DFT results

Compound, Symmetry, System, Method, Remark, Result, experimental value
1T-PdSe2(11-20) surface, "P-3m1, No. 164", 5.6 Å thin film, DFT (LDA), -, vacuum work function 5.6 eV, "PdSe2 (puckered pentagonal layered, Pbca): work function 4.88 eV (film, 20 layers, Kelvin probe force microscopy)"
K3MnH5, I4/mcm, "neutral Mn interstitial, 36-atom cell, from the pure elements", AM05, not the ground state; doubtful: it includes the strain energy of another functional's geometry, energy of formation 1.9 eV, -
Ti2RuRh, Fm-3m, -, MS1, -, "near-Fermi-level density of states (DOS, window half-width ≈ 0.4 eV) 0.925 states/eV per atom", -
Na3AlAs2, "Ibam, No. 72", "As-site Se, substituted fraction x = 1/16", DFT (LDA), doubtful, total spin magnetic moment of the cell 0.007 μB; maximum local spin moment 0.000 μB, -
Ge3BiGaTe6, "Cm, No. 8", "neutral interstitial Cu, 33 atoms per supercell", r2SCAN+rVV10, -, max. displacement of host atoms 0.101 Å, -
ordered Cr2In0.5Al0.5C(11-20) surface, "P-6m2, No. 187", 4.3 Å thin film, DFT (LDA), -, computed energy band gap 0.0 eV, -
MgLa2, "Cmcm, No. 63", -, DFT-PBEsol, -, heat of formation 0.0 eV/atom, -
Ca2Pd3Ga, "R-3m, No. 166", -, DFT-HSE06, -, heat of formation -0.9 eV/atom, -